Relaxed structures from a DFT study of K on Al's site in MgAl2O4 (Fd-3m)

They can include metastable forms and reference structures, such as a clean host or a free molecule. Learned potentials proposed many of the starting structures, and made any amorphous part.

A periodic cell (Al23KMg12O48, net moment 2 μB), relaxed in HSE06:
84
Lattice="-8.0847 -4.0424 4.0424 -4.0424 4.0424 8.0847 -4.0424 8.0847 -4.0424" pbc="T T T"
Al -3.979 6.192 -1.976
O -5.921 6.18 -1.929
O -3.822 4.286 -1.807
O -9.904 4.007 -0.147
Al -8.031 4.041 -0.053
O -4.178 6.203 -0.061
O -5.989 7.96 -0.094
Al -2.03 2.02 -0.005
Al -6.061 6.062 -0.001
O -3.932 1.906 0.112
O -6.134 4.163 0.092
O -7.945 5.92 0.058
Mg -11.181 4.956 0.943
Mg -7.076 1.019 1.009
Mg -7.061 9.124 0.991
O -7.936 4.075 1.821
O -8.301 7.838 1.806
O -3.934 0.103 1.913
O -2.143 1.915 1.913
O -6.201 5.944 1.926
Al -2.03 0.008 2.029
O -10.133 1.992 1.991
Al -4.04 2.02 2.02
Al -6.05 4.032 2.012
Al -8.144 5.933 1.973
O -10.075 6.089 2.049
Al -10.022 0.086 2.102
O -5.937 2.124 2.127
O -4.146 3.937 2.128
O -8.154 -0.107 2.162
O -12.271 4.007 2.219
Mg -5.05 -1.022 3.036
Mg -5.032 7.042 3.019
Mg -9.026 3.127 3.097
O -8.326 5.765 3.797
O -10.319 7.838 3.823
O -8.217 -1.929 3.907
O -4.148 2.133 3.928
O -5.939 3.919 3.935
O -9.961 -0.106 3.969
Al -8.082 -0.001 4.041
Al -6.05 2.019 4.045
Al -4.035 4.041 4.037
Al -10.15 5.933 3.98
K -8.082 8.082 4.042
O -6.204 0.104 4.113
Al -12.176 4.041 4.093
O -7.948 1.926 4.175
O -10.303 4.074 4.187
O -12.065 5.92 4.179
O -7.839 10.401 4.285
Mg -11.114 1.019 5.047
Mg -7.077 5.027 5.047
Mg -11.132 9.123 5.063
O -8.01 0.104 5.92
O -3.934 4.162 5.94
O -10.198 5.944 5.922
Al -6.142 -0.089 5.981
O -6.149 1.859 5.975
O -12.032 4.163 5.99
Al -8.079 2.019 6.073
Al -10.112 4.031 6.073
Al -12.125 6.062 6.062
O -5.974 6.223 6.149
O -12.218 7.96 6.135
O -9.997 2.124 6.187
O -8.189 3.919 6.185
O -14.053 6.18 6.203
Mg -9.088 -1.022 7.073
Mg -5.046 3.054 7.078
Mg -9.105 7.041 7.092
O -12.184 6.203 7.946
O -8.196 2.133 7.976
O -9.996 3.937 7.978
Al -10.103 2.02 8.084
Al -8.087 4.041 8.088
Al -14.1 6.192 8.145
O -10.211 0.103 8.19
O -12.011 1.906 8.192
O -6.183 4.163 8.19
O -13.93 4.286 8.302
O -10.21 1.915 9.981
Al -10.095 0.008 10.094
Al -12.128 2.02 10.094

A periodic cell (Al23KMg12O48, charge +2, net moment 4 μB), relaxed in HSE06:
84
Lattice="-8.0847 -4.0424 4.0424 -4.0424 4.0424 8.0847 -4.0424 8.0847 -4.0424" pbc="T T T"
O -5.891 6.148 -1.926
Al -3.979 6.138 -1.869
O -9.967 3.949 -0.111
Al -8.033 4.041 -0.05
O -5.967 7.952 -0.121
Al -2.029 2.025 0.006
O -7.968 5.914 0.024
Al -6.061 6.062 -0.001
O -4.154 6.21 -0.026
O -3.929 1.904 0.115
O -6.155 4.172 0.119
Mg -7.045 1.001 1.023
Mg -11.159 5.031 0.964
Mg -7.038 9.133 0.959
O -8.295 7.865 1.807
O -3.924 0.098 1.909
O -2.135 1.902 1.91
O -7.972 4.133 1.884
Al -8.143 5.987 1.867
O -6.231 5.975 1.923
Al -2.03 -0.003 2.01
O -10.165 1.959 1.959
Al -4.04 2.02 2.02
Al -6.05 4.042 2.031
Al -10.015 0.045 2.107
O -5.945 2.138 2.13
O -4.156 3.941 2.132
O -10.042 6.123 2.082
O -8.156 -0.103 2.155
O -12.235 3.95 2.157
Mg -5.064 -1.004 3.004
Mg -5 7.034 2.997
Mg -9.048 3.051 3.076
O -8.306 5.773 3.818
O -10.318 7.865 3.829
O -8.213 -1.916 3.911
O -4.151 2.135 3.925
O -5.941 3.92 3.936
O -9.969 -0.102 3.967
Al -8.082 -0.002 4.041
Al -6.051 2.014 4.034
Al -4.029 4.041 4.031
Al -10.257 5.986 3.981
K -8.084 8.083 4.042
O -6.196 0.099 4.114
Al -12.174 4.041 4.091
O -7.952 1.913 4.172
O -10.24 4.132 4.152
O -12.1 5.914 4.156
O -5.848 8.302 4.254
O -7.859 10.394 4.265
Mg -11.101 1.001 5.078
Mg -6.999 4.97 5.125
Mg -11.165 9.134 5.086
O -8.008 0.099 5.928
O -3.935 4.161 5.943
O -10.2 5.975 5.892
Al -6.148 -0.048 5.974
O -6.154 1.864 5.97
O -12.005 4.172 5.968
Al -8.089 2.014 6.072
Al -10.093 4.042 6.073
Al -12.125 6.062 6.063
O -9.994 2.138 6.179
O -8.187 3.921 6.182
O -14.049 6.149 6.232
O -5.968 6.218 6.155
O -12.245 7.952 6.157
O -7.87 8.302 6.277
Mg -5.123 3.111 7
Mg -9.12 -1.004 7.06
Mg -9.128 7.033 7.124
O -8.199 2.136 7.972
O -9.992 3.942 7.968
O -12.149 6.21 7.969
Al -10.104 2.02 8.084
Al -8.093 4.041 8.094
Al -13.993 6.137 8.144
O -10.215 0.098 8.199
O -12.008 1.904 8.195
O -6.181 4.161 8.189
O -10.213 1.901 9.988
Al -10.114 -0.003 10.094
Al -12.118 2.025 10.095

A periodic cell (Al23KMg12O48, charge +1, net moment 3 μB), relaxed in HSE06:
84
Lattice="-8.0847 -4.0424 4.0424 -4.0424 4.0424 8.0847 -4.0424 8.0847 -4.0424" pbc="T T T"
O -5.906 6.158 -1.928
Al -3.981 6.153 -1.923
O -9.943 3.971 -0.126
O -5.974 7.955 -0.112
Al -2.025 2.021 0.002
Al -8.038 4.041 -0.045
O -7.959 5.919 0.045
Al -6.061 6.062 -0.001
O -4.164 6.205 -0.047
O -3.926 1.902 0.115
O -6.148 4.169 0.109
Mg -7.061 1.009 1.016
Mg -11.165 5.001 0.959
Mg -7.048 9.128 0.966
O -8.3 7.86 1.809
O -3.928 0.101 1.91
O -2.138 1.906 1.912
O -7.957 4.111 1.859
Al -8.142 5.97 1.921
O -6.217 5.965 1.926
Al -2.027 0 2.018
O -10.154 1.971 1.969
Al -4.04 2.02 2.02
Al -6.053 4.039 2.022
Al -10.019 0.06 2.105
O -5.941 2.133 2.128
O -4.152 3.939 2.13
O -10.053 6.111 2.071
O -8.154 -0.106 2.16
O -12.25 3.97 2.181
Mg -5.057 -1.012 3.019
Mg -5.007 7.038 3.007
Mg -9.043 3.081 3.081
O -8.306 5.842 3.817
O -10.314 7.861 3.824
O -8.212 -1.923 3.912
O -4.154 2.137 3.926
O -5.944 3.924 3.934
O -9.964 -0.107 3.97
Al -8.082 -0.001 4.042
Al -6.055 2.018 4.038
Al -4.034 4.041 4.035
Al -10.202 5.971 3.982
K -8.082 8.083 4.041
O -6.2 0.104 4.113
Al -12.169 4.041 4.085
O -7.953 1.92 4.17
O -10.264 4.111 4.166
O -12.079 5.919 4.165
O -5.85 8.306 4.259
O -7.858 10.324 4.265
Mg -11.108 1.01 5.063
Mg -7.043 5.009 5.08
Mg -11.157 9.127 5.075
O -8.011 0.103 5.923
O -3.933 4.158 5.946
O -10.198 5.965 5.907
Al -6.146 -0.063 5.978
O -6.152 1.863 5.971
O -12.014 4.169 5.976
Al -8.085 2.018 6.068
Al -10.101 4.039 6.071
Al -12.125 6.062 6.062
O -12.236 7.955 6.15
O -9.995 2.133 6.182
O -8.189 3.924 6.179
O -14.052 6.158 6.218
O -5.97 6.219 6.154
O -7.865 8.306 6.273
Mg -5.079 3.073 7.044
Mg -9.104 -1.013 7.067
Mg -9.116 7.038 7.116
O -8.198 2.137 7.97
O -9.993 3.939 7.971
O -12.171 6.205 7.96
Al -10.104 2.02 8.084
Al -8.088 4.041 8.089
Al -14.047 6.154 8.143
O -10.214 0.101 8.196
O -12.009 1.902 8.197
O -6.178 4.158 8.191
O -10.212 1.906 9.985
Al -10.106 0 10.096
Al -12.122 2.021 10.099

A periodic cell (Al23KMg12O48, charge -1, net moment 1 μB), relaxed in DD-RSH-CAM with forces of up to 0.12 eV/Å left:
84
Lattice="-8.0847 -4.0424 4.0424 -4.0424 4.0424 8.0847 -4.0424 8.0847 -4.0424" pbc="T T T"
Al -3.988 6.126 -1.961
Al -6.068 8.074 -2.004
O -5.923 6.165 -1.929
O -3.78 4.304 -1.762
O -9.907 4.02 -0.157
Al -8.015 4.044 -0.065
O -5.993 7.952 -0.109
Al -2.02 2.01 0.015
O -7.928 5.876 0.018
Al -6.065 6.055 -0.016
O -4.189 6.235 -0.032
O -3.919 1.901 0.128
O -6.124 4.148 0.096
Mg -7.07 1.031 1.024
Mg -11.196 4.952 0.952
Mg -7.109 9.075 0.99
O -8.338 7.809 1.726
O -7.933 4.09 1.796
O -3.931 0.11 1.916
O -2.135 1.905 1.92
O -6.204 5.937 1.909
Al -8.172 5.98 1.935
O -10.107 1.997 1.98
Al -4.033 2.023 2.026
Al -6.061 4.035 2.002
O -10.095 6.067 2.037
O -5.93 2.138 2.131
O -4.146 3.942 2.133
O -8.202 -0.098 2.154
Al -10.077 0.094 2.207
O -12.276 3.971 2.216
Mg -4.956 6.96 2.94
Mg -5.042 -1.01 3.082
Mg -9.031 3.182 3.095
O -8.339 5.738 3.773
O -10.307 7.825 3.799
O -8.218 -1.936 3.896
O -4.152 2.145 3.921
O -5.933 3.926 3.923
O -9.926 -0.121 4.017
Al -6.063 2.022 4.048
Al -4.035 4.032 4.04
Al -10.163 5.997 3.974
K -7.977 8.042 4.007
Al -8.074 0.011 4.055
O -6.248 0.132 4.088
Al -12.178 4.045 4.086
O -7.963 1.959 4.171
O -10.316 4.099 4.2
O -12.093 5.893 4.193
O -7.823 10.386 4.294
Mg -11.118 1.021 5.033
Mg -7.095 5.015 5.038
Mg -11.107 9.06 5.016
O -8.007 0.128 5.9
O -3.93 4.169 5.94
O -10.21 5.949 5.944
Al -6.105 -0.086 6.014
O -6.161 1.893 5.956
O -12.024 4.167 6.001
Al -8.079 2.019 6.068
Al -10.11 4.053 6.07
Al -12.136 6.052 6.06
O -12.233 7.937 6.133
O -10.005 2.138 6.197
O -8.199 3.922 6.2
O -14.075 6.175 6.222
O -5.984 6.221 6.167
Mg -9.055 -1.01 7.077
Mg -5.037 3.044 7.089
Mg -9.053 7.081 7.071
O -8.198 2.137 7.976
O -9.995 3.937 7.985
O -12.219 6.198 7.956
Al -10.091 2.026 8.092
Al -8.086 4.038 8.097
O -10.211 0.112 8.196
O -12.002 1.895 8.203
O -6.183 4.159 8.203
Al -14.109 6.26 8.158
O -13.833 4.262 8.306
O -10.218 1.924 9.983
Al -10.095 0.014 10.089
Al -12.138 2.028 10.101

A periodic cell (Al23KMg12O48, net moment 2 μB), relaxed in DD-RSH-CAM with forces of up to 0.12 eV/Å left:
84
Lattice="-8.0847 -4.0424 4.0424 -4.0424 4.0424 8.0847 -4.0424 8.0847 -4.0424" pbc="T T T"
Al -3.958 6.273 -1.978
O -5.895 6.192 -1.934
O -3.826 4.266 -1.706
O -9.907 3.972 -0.15
O -4.167 6.2 -0.089
O -5.98 7.958 -0.102
Al -2.022 2.026 -0.022
Al -8.044 4.041 -0.04
O -7.933 5.901 0.031
Al -6.057 6.061 0.002
O -3.921 1.892 0.117
O -6.133 4.172 0.099
Mg -11.159 4.964 0.933
Mg -7.084 1.012 1.004
Mg -7.108 9.073 1.018
O -7.933 4.109 1.823
O -8.328 7.834 1.831
O -3.923 0.103 1.905
O -2.149 1.916 1.895
O -6.182 5.956 1.914
Al -2.028 0.026 2.031
Al -9.929 0.077 2.039
O -10.152 1.978 2.002
Al -4.04 2.025 2.023
Al -6.052 4.054 2.01
Al -8.124 6.001 1.967
O -5.935 2.139 2.115
O -4.143 3.936 2.128
O -10.086 6.104 2.069
O -8.117 -0.121 2.181
O -12.267 4.037 2.224
Mg -5.045 -1.015 3.043
Mg -9.016 3.118 3.076
Mg -5.059 7.093 3.066
O -8.346 5.768 3.797
O -10.419 7.858 3.827
O -8.218 -1.931 3.909
O -9.964 -0.099 3.934
O -4.154 2.134 3.917
O -5.933 3.918 3.922
Al -8.079 -0.002 4.038
Al -6.056 2.028 4.028
Al -4.032 4.041 4.033
Al -10.147 5.851 3.959
O -6.223 0.118 4.076
Al -12.188 4.041 4.104
O -7.951 1.928 4.177
O -10.307 4.045 4.183
O -12.037 5.924 4.168
K -8.196 8.083 4.155
O -5.872 8.332 4.286
O -7.838 10.398 4.305
Mg -7.078 5.023 5.032
Mg -11.105 1.028 5.057
Mg -11.216 9.206 5.143
Al -6.08 -0.08 5.888
O -7.975 0.096 5.923
O -3.921 4.163 5.934
O -10.192 5.932 5.896
O -6.145 1.864 5.961
O -12.024 4.166 5.981
Al -8.062 2.013 6.066
Al -10.114 4.013 6.072
Al -12.128 6.063 6.059
O -5.959 6.218 6.146
O -12.225 7.952 6.135
Al -14.136 8.07 6.053
O -9.979 2.123 6.193
O -8.192 3.913 6.183
O -14.04 6.168 6.184
Mg -9.098 -1.031 7.064
Mg -5.031 3.058 7.079
Mg -9.185 6.96 7.175
O -12.157 6.223 7.934
O -8.201 2.147 7.964
O -9.988 3.936 7.966
Al -10.107 2.014 8.083
Al -8.081 4.041 8.082
Al -14.093 6.123 8.125
O -10.211 0.104 8.187
O -12 1.906 8.198
O -6.182 4.169 8.193
O -10.199 1.9 9.978
Al -12.111 2.011 10.099

A periodic cell (Al23KMg12O48, charge +2, net moment 2 μB), relaxed in DD-RSH-CAM with forces of up to 0.11 eV/Å left:
84
Lattice="-8.0847 -4.0424 4.0424 -4.0424 4.0424 8.0847 -4.0424 8.0847 -4.0424" pbc="T T T"
Al -6.069 8.06 -2.031
O -5.912 6.141 -1.907
Al -4.009 6.065 -1.842
O -9.949 3.977 -0.109
Al -8.013 4.041 -0.07
O -5.958 7.946 -0.129
Al -2.024 2.017 0.033
O -7.975 5.917 0.037
Al -6.07 6.067 -0.005
O -4.164 6.219 -0.004
O -3.926 1.907 0.128
O -6.154 4.181 0.128
Mg -6.952 9.217 0.868
Mg -7.036 1.005 1.033
Mg -11.163 5.034 0.986
O -8.293 7.884 1.683
Al -8.17 5.903 1.846
O -3.927 0.101 1.91
O -2.139 1.886 1.927
O -10.167 1.952 1.931
O -7.974 4.104 1.865
O -6.273 5.977 1.934
Al -4.045 2.015 2.018
Al -6.06 4.019 2.028
O -5.941 2.133 2.148
O -4.172 3.945 2.143
O -10.015 6.13 2.083
O -8.2 -0.094 2.153
Al -10.087 0.037 2.2
O -12.232 3.903 2.152
Mg -4.909 6.949 2.911
Mg -5.074 -1.009 2.995
Mg -9.069 3.048 3.079
O -8.29 5.788 3.834
O -10.264 7.859 3.81
O -8.209 -1.919 3.914
O -4.163 2.148 3.92
O -5.947 3.916 3.937
K -7.949 8.083 3.908
O -9.95 -0.117 4.006
Al -8.089 -0.002 4.048
Al -6.062 2.006 4.045
Al -4.038 4.041 4.039
Al -10.284 6.059 4.01
Al -12.154 4.041 4.07
O -10.235 4.179 4.149
O -6.194 0.091 4.159
O -7.955 1.916 4.168
O -12.122 5.905 4.165
O -7.875 10.378 4.249
Mg -11.132 9.08 5.034
Mg -11.104 0.99 5.079
Mg -6.99 4.955 5.152
O -8.047 0.113 5.909
O -3.936 4.165 5.948
O -10.219 5.983 5.913
Al -6.241 -0.04 6.046
O -6.178 1.868 5.969
O -11.997 4.178 5.959
Al -8.116 2.022 6.067
Al -10.095 4.064 6.07
Al -12.12 6.057 6.071
O -10.01 2.153 6.183
O -8.199 3.92 6.191
O -5.967 6.214 6.179
O -12.253 7.943 6.155
O -7.851 8.308 6.223
O -14.06 6.147 6.274
Mg -5.15 3.127 6.992
Mg -9.12 -0.993 7.063
Mg -9.075 7.087 7.091
O -8.212 2.133 7.97
O -9.994 3.938 7.971
O -12.163 6.207 7.976
Al -10.101 2.024 8.088
Al -8.101 4.041 8.102
O -10.227 0.094 8.216
O -12.004 1.891 8.207
O -6.19 4.161 8.2
Al -13.972 6.221 8.171
O -13.809 4.24 8.295
O -10.231 1.906 9.985
Al -10.112 0.02 10.104
Al -12.129 2.033 10.106

A periodic cell (Al23KMg12O48, charge +1, net moment 3 μB), relaxed in DD-RSH-CAM:
84
Lattice="-8.0847 -4.0424 4.0424 -4.0424 4.0424 8.0847 -4.0424 8.0847 -4.0424" pbc="T T T"
Al -6.067 8.059 -2.022
O -5.92 6.146 -1.9
Al -4.008 6.077 -1.833
O -9.948 3.984 -0.115
Al -8.005 4.051 -0.053
O -5.956 7.947 -0.122
Al -2.028 2.012 0.022
Al -6.075 6.06 0.02
O -4.173 6.219 -0.001
O -3.924 1.901 0.131
O -6.139 4.169 0.108
O -7.966 5.92 0.086
Mg -6.958 9.205 0.885
Mg -7.042 1.011 1.029
Mg -11.171 5.028 0.979
O -8.291 7.879 1.687
O -7.948 4.057 1.827
O -3.928 0.097 1.917
O -2.135 1.888 1.928
O -10.16 1.967 1.935
O -6.229 5.941 1.932
Al -4.04 2.012 2.021
Al -6.051 4.013 2.018
Al -8.16 5.868 1.982
O -10.045 6.126 2.049
O -8.204 -0.099 2.145
O -5.931 2.125 2.145
O -4.157 3.934 2.143
Al -10.093 0.04 2.19
O -12.241 3.907 2.154
Mg -4.93 6.95 2.931
Mg -5.063 -1.025 3.026
Mg -9.059 3.098 3.09
O -8.313 5.856 3.785
O -10.289 7.859 3.798
O -8.219 -1.924 3.904
O -4.158 2.143 3.925
O -5.946 3.915 3.941
K -7.99 8.161 3.899
O -9.953 -0.119 3.998
Al -8.092 0.003 4.038
Al -6.065 2.011 4.046
Al -4.042 4.037 4.038
Al -10.145 6.025 4.002
O -6.21 0.098 4.141
Al -12.142 4.047 4.083
O -7.96 1.923 4.165
O -10.284 4.121 4.176
O -12.09 5.899 4.176
O -7.878 10.419 4.256
Mg -7.108 5.045 5.028
Mg -11.124 9.07 5.031
Mg -11.105 0.995 5.073
O -8.057 0.117 5.895
O -3.93 4.164 5.945
O -10.204 5.962 5.933
Al -6.245 -0.072 6.038
O -6.18 1.858 5.962
O -12.013 4.177 5.986
Al -8.111 2.026 6.064
Al -10.103 4.054 6.068
Al -12.1 6.059 6.057
O -10.008 2.142 6.192
O -8.194 3.92 6.187
O -5.979 6.204 6.171
O -12.248 7.953 6.164
O -7.849 8.319 6.227
O -14.061 6.156 6.269
Mg -5.171 3.143 6.969
Mg -9.085 -1.008 7.077
Mg -9.063 7.082 7.076
O -8.206 2.133 7.973
O -9.992 3.93 7.979
O -12.165 6.204 7.964
Al -10.096 2.02 8.09
Al -8.101 4.039 8.096
O -10.22 0.089 8.215
O -11.999 1.888 8.208
O -6.192 4.159 8.208
Al -13.972 6.23 8.173
O -13.831 4.247 8.296
O -10.228 1.907 9.986
Al -10.106 0.017 10.104
Al -12.141 2.027 10.101

A periodic cell (Al23KMg12O48, charge +2), relaxed in HSE06:
84
Lattice="-8.0847 -4.0424 4.0424 -4.0424 4.0424 8.0847 -4.0424 8.0847 -4.0424" pbc="T T T"
O -5.918 6.147 -1.91
Al -4.009 6.057 -1.864
O -9.947 3.982 -0.111
Al -8.013 4.041 -0.071
O -5.957 7.955 -0.128
Al -2.032 2.016 0.024
O -7.975 5.919 0.028
Al -6.069 6.071 -0.001
O -4.157 6.219 -0.01
O -3.936 1.91 0.118
O -6.146 4.182 0.124
Mg -6.985 9.191 0.888
Mg -7.037 1.008 1.026
Mg -11.166 5.031 0.965
O -8.332 7.877 1.664
O -3.933 0.103 1.914
O -2.137 1.895 1.924
O -7.972 4.1 1.863
Al -8.19 5.918 1.858
O -6.276 5.997 1.945
Al -2.037 -0.018 2.007
O -10.162 1.956 1.964
Al -4.047 2.021 2.014
Al -6.059 4.029 2.03
O -8.186 -0.099 2.139
O -5.947 2.134 2.141
O -12.235 3.913 2.131
O -4.167 3.954 2.138
O -10.048 6.125 2.079
Al -10.091 0.039 2.179
Mg -4.929 6.975 2.944
Mg -5.067 -1.011 2.996
Mg -9.049 3.051 3.083
O -8.33 5.776 3.826
O -10.237 7.88 3.829
O -8.211 -1.914 3.908
O -4.16 2.148 3.922
O -5.952 3.929 3.94
K -7.92 8.083 3.879
O -9.96 -0.115 4.002
Al -6.055 2.019 4.044
Al -4.037 4.041 4.038
Al -10.262 6.067 4.01
Al -8.097 -0.002 4.056
O -6.18 0.095 4.145
Al -12.157 4.041 4.074
O -7.949 1.911 4.17
O -10.214 4.168 4.151
O -12.116 5.905 4.158
O -7.867 10.391 4.288
Mg -11.124 9.086 5.046
Mg -11.105 0.996 5.075
Mg -7.017 4.978 5.129
O -8.043 0.112 5.918
O -10.216 5.977 5.919
O -6.168 1.869 5.971
O -11.997 4.169 5.958
O -3.938 4.153 5.953
Al -6.22 -0.042 6.05
Al -8.108 2.023 6.076
Al -10.091 4.057 6.08
Al -12.125 6.053 6.07
O -12.25 7.942 6.148
O -10.008 2.144 6.18
O -8.195 3.925 6.189
O -5.97 6.212 6.169
O -7.87 8.287 6.196
O -14.071 6.127 6.277
Mg -5.127 3.104 7.018
Mg -9.116 -0.999 7.064
Mg -9.087 7.08 7.083
O -8.202 2.129 7.979
O -9.997 3.937 7.977
O -12.154 6.205 7.976
Al -10.098 2.018 8.091
Al -8.1 4.041 8.101
O -10.221 0.085 8.211
O -12.005 1.892 8.204
O -6.187 4.157 8.196
Al -13.984 6.205 8.192
O -13.79 4.247 8.333
O -10.225 1.905 9.991
Al -10.113 0.011 10.103
Al -12.127 2.02 10.099

A periodic cell (Al23KMg12O48, charge +1, net moment 3 μB), relaxed in HSE06:
84
Lattice="-8.0847 -4.0424 4.0424 -4.0424 4.0424 8.0847 -4.0424 8.0847 -4.0424" pbc="T T T"
Al -6.075 8.064 -2.027
O -5.924 6.148 -1.909
Al -4.006 6.07 -1.857
O -9.942 3.99 -0.115
Al -8.01 4.047 -0.051
O -5.955 7.954 -0.122
Al -2.032 2.015 0.016
Al -6.068 6.064 0.014
O -4.167 6.212 -0.009
O -3.933 1.907 0.12
O -6.137 4.169 0.105
O -7.965 5.93 0.076
Mg -6.98 9.185 0.898
Mg -7.043 1.01 1.022
Mg -11.171 5.023 0.964
O -8.309 7.862 1.67
O -7.953 4.065 1.834
O -3.933 0.098 1.918
O -2.131 1.896 1.927
O -6.228 5.956 1.932
O -10.157 1.971 1.964
Al -4.041 2.016 2.017
Al -6.052 4.021 2.021
Al -8.162 5.893 1.98
O -8.194 -0.102 2.13
O -5.938 2.125 2.139
O -12.243 3.918 2.137
O -4.154 3.94 2.139
O -10.056 6.115 2.054
Al -10.099 0.039 2.165
Mg -5.06 -1.022 3.022
Mg -4.96 6.977 2.964
Mg -9.053 3.099 3.095
O -8.297 5.879 3.801
O -10.278 7.87 3.812
O -8.215 -1.919 3.904
O -4.156 2.14 3.926
O -5.949 3.923 3.945
K -7.987 8.179 3.875
O -9.962 -0.116 3.992
Al -8.099 0.005 4.042
Al -6.062 2.016 4.044
Al -4.04 4.037 4.039
Al -10.142 6.026 4.006
O -6.202 0.096 4.128
Al -12.142 4.041 4.089
O -7.958 1.921 4.163
O -10.277 4.12 4.173
O -12.089 5.902 4.173
O -7.874 10.428 4.288
Mg -7.096 5.05 5.04
Mg -11.122 9.078 5.042
Mg -11.106 0.998 5.07
O -8.053 0.112 5.904
O -10.205 5.959 5.934
Al -6.225 -0.077 6.033
O -6.165 1.854 5.967
O -12.019 4.169 5.991
O -3.932 4.153 5.951
Al -8.102 2.023 6.069
Al -10.102 4.047 6.071
Al -12.109 6.054 6.062
O -10.006 2.134 6.188
O -8.187 3.923 6.182
O -5.975 6.201 6.167
O -12.244 7.951 6.158
O -7.869 8.301 6.203
O -14.074 6.143 6.272
Mg -5.146 3.118 6.998
Mg -9.085 -1.012 7.077
Mg -9.074 7.076 7.066
O -8.198 2.129 7.978
O -9.994 3.931 7.981
O -12.161 6.199 7.968
Al -10.096 2.015 8.091
Al -8.099 4.04 8.093
O -10.215 0.082 8.209
O -12.005 1.89 8.203
O -6.189 4.156 8.202
Al -13.99 6.214 8.189
O -13.834 4.253 8.324
O -10.221 1.908 9.992
Al -10.107 0.01 10.104
Al -12.137 2.019 10.096

A periodic cell (Al23KMg12O48, net moment 2 μB), relaxed in HSE06 with forces of up to 0.11 eV/Å left:
84
Lattice="-8.0847 -4.0424 4.0424 -4.0424 4.0424 8.0847 -4.0424 8.0847 -4.0424" pbc="T T T"
Al -3.954 6.253 -1.978
O -5.894 6.18 -1.94
O -3.813 4.278 -1.701
O -9.906 3.979 -0.149
O -4.168 6.192 -0.077
O -5.984 7.965 -0.096
Al -2.022 2.021 -0.02
Al -8.039 4.041 -0.044
O -7.937 5.908 0.028
Al -6.06 6.061 -0.002
O -3.922 1.896 0.116
O -6.127 4.171 0.094
Mg -11.164 4.956 0.931
Mg -7.082 1.013 1.005
Mg -7.103 9.08 1.03
O -7.935 4.102 1.823
O -3.924 0.096 1.909
O -2.143 1.915 1.902
O -6.182 5.957 1.917
O -8.314 7.844 1.86
Al -2.025 0.017 2.028
Al -9.955 0.077 2.045
O -10.14 1.984 1.997
Al -4.037 2.02 2.026
Al -6.052 4.05 2.009
Al -8.121 5.997 1.966
O -5.937 2.133 2.117
O -4.142 3.934 2.124
O -10.08 6.097 2.056
O -8.122 -0.114 2.174
O -12.263 4.035 2.224
Mg -5.046 -1.016 3.041
Mg -9.015 3.126 3.08
Mg -5.071 7.086 3.061
O -8.332 5.776 3.798
O -10.425 7.846 3.814
O -8.212 -1.93 3.912
O -4.147 2.129 3.925
O -5.936 3.921 3.927
O -9.97 -0.102 3.951
Al -8.078 -0.002 4.037
Al -6.052 2.024 4.035
Al -4.03 4.041 4.031
Al -10.148 5.871 3.955
O -6.215 0.11 4.081
Al -12.188 4.041 4.104
O -7.953 1.927 4.171
O -10.308 4.046 4.179
O -12.049 5.932 4.169
K -8.212 8.083 4.171
O -5.901 8.323 4.273
O -7.839 10.39 4.291
Mg -7.074 5.031 5.038
Mg -11.109 1.024 5.056
Mg -11.19 9.184 5.117
Al -6.086 -0.08 5.914
O -7.992 0.099 5.929
O -3.925 4.161 5.937
O -10.186 5.944 5.895
O -6.144 1.867 5.968
O -12.03 4.16 5.985
Al -8.064 2.018 6.066
Al -10.112 4.023 6.069
Al -12.123 6.063 6.062
O -5.966 6.215 6.145
O -12.22 7.953 6.129
Al -14.135 8.074 6.053
O -9.986 2.124 6.186
O -8.187 3.92 6.18
O -14.043 6.167 6.184
Mg -9.097 -1.027 7.067
Mg -5.036 3.05 7.075
Mg -9.159 6.983 7.149
O -12.153 6.216 7.938
O -8.2 2.143 7.965
O -9.992 3.943 7.968
Al -10.109 2.019 8.081
Al -8.082 4.041 8.083
Al -14.092 6.126 8.123
O -10.208 0.105 8.186
O -12.009 1.91 8.191
O -6.178 4.161 8.188
O -10.2 1.906 9.98
Al -12.118 2.015 10.096
